First-principles data

hybrid DFT (HSE06) run on CrCo2Ir2ZnGa2 (P4mm) finished: net magnetic moment = 0.7 μB/atom
HSE06+D3 run on SiCl3 (R-3), external pressure of 1 GPa finished: change in volume = -12.12 %
DFT (r2SCAN) run on BaRhTeO6 (P312) finished: formation energy = -1.7 eV/atom
r²SCAN+D3(BJ) run on C7H4Br2O (P21/m), -1.5% biaxial strain in the (010) plane finished: volume = 12 Å³/atom; vs measured: unstrained C7H4Br2O (P21/m): volume 12.96 Å³/atom (123 K, diffraction)